Simulation summary

formula, space group, system, theory, atomic volume [Å³/atom], observed
LiRuIn2, Fm-3m, -, MACE-MPA-0 (machine-learned potential), 17.2, volume = 16.69 Å³/atom (diffraction)
ordered Ba0.5Sr0.5ZrO3, I-42m, -, vdW-DF3-opt1, 14.3, -
TaNbV3, Cm, at 9 GPa, PBEsol, 14.3, -
HfRuSn, F-43m, -, LDA, 20.2, -